{"formula": "Ba4SbTe2Cl", "sg": "I4/mmm", "xc": "HSE", "unit-cell parameter a [Å]": 6.956, "unit cell dimension c [Å]": 14.03, "crystal density [g cm⁻³]": 4.705, "average nearest-neighbour interatomic distance [Å]": 3.449, "minimum atomic pair distance r_min [Å]": 3.401}
{"formula": "Ta5Mo2", "sg": "C2/m", "xc": "r²SCAN", "unit-cell parameter a [Å]": 10.33, "lattice parameter b [Å]": 3.241, "unit cell dimension c [Å]": 7.310, "crystal density [g cm⁻³]": 15.06, "average nearest-neighbour interatomic distance [Å]": 2.746, "conventional-cell β [°]": 98.92}
{"formula": "B2 AlNi", "case": "Ir atom occupying a Ni lattice site (Ir_Ni), 1 in 16", "xc": "r²SCAN", "unit-cell parameter a [Å]": 2.874, "mean dopant-site bond length (CN = 8) [Å]": 2.539, "change in average atomic volume [%]": 1.160}
{"formula": "Al4Cu5Ni", "sg": "P3m1", "case": "Sn atom occupying an Al lattice site (Sn_Al) (site 1 of 4), 8.33% Sn", "xc": "GGA-PBEsol", "unit-cell parameter a [Å]": 2.637, "unit cell dimension c [Å]": 22.67, "mean dopant-site bond length (CN = 12) [Å]": 3.199, "change in average atomic volume [%]": 5.614}
{"formula": "MgSc2Zn", "sg": "P4/mmm", "xc": "r²SCAN", "unit-cell parameter a [Å]": 3.395, "unit cell dimension c [Å]": 7.275}
{"formula": "stibnite Sb2S3", "sg": "Pnma", "xc": "r²SCAN+D3(BJ)", "unit-cell parameter a [Å]": 11.46, "lattice parameter b [Å]": 3.835, "unit cell dimension c [Å]": 11.20, "lab value": "a = 11.311, b = 3.839, c = 11.223 Å (diffraction, on the paper's own axes)"}
{"formula": "SnAg6Mg8", "sg": "R-3", "xc": "r²SCAN", "unit-cell parameter a [Å]": 8.027, "unit cell dimension c [Å]": 16.92, "crystal density [g cm⁻³]": 5.068, "average nearest-neighbour interatomic distance [Å]": 2.793, "minimum atomic pair distance r_min [Å]": 2.777}
{"formula": "Al3Ga3AsSb5", "sg": "P3m1", "case": "Cd atom occupying a Ga lattice site (Cd_Ga) (site 2 of 3), 1 in 12", "xc": "r²SCAN", "unit-cell parameter a [Å]": 4.299, "unit cell dimension c [Å]": 21.18, "mean dopant-site bond length (CN = 4) [Å]": 2.755, "change in average atomic volume [%]": 0.616}
{"formula": "Zn7Nb6", "sg": "R-3m", "case": "Ta atom occupying a Nb lattice site (Ta_Nb) (15-fold site), 1 in 24", "xc": "r²SCAN", "unit-cell parameter a [Å]": 5.047, "unit cell dimension c [Å]": 27.28, "mean dopant-site bond length (CN = 15) [Å]": 2.998, "change in average atomic volume [%]": -0.065}
{"formula": "BiTl2AsTe4", "sg": "P2/m", "xc": "r²SCAN", "unit-cell parameter a [Å]": 7.679, "lattice parameter b [Å]": 4.414, "unit cell dimension c [Å]": 8.296}
{"formula": "Ruddlesden-Popper Ba2SnO4", "sg": "I4/mmm", "case": "Re substituting for Sn, 1 in 5", "xc": "r²SCAN", "unit-cell parameter a [Å]": 4.143, "unit cell dimension c [Å]": 13.31, "mean dopant-site bond length (CN = 6) [Å]": 2.044, "change in average atomic volume [%]": -0.811}
{"formula": "MoV", "sg": "Fd-3m", "xc": "r²SCAN", "unit-cell parameter a [Å]": 6.128}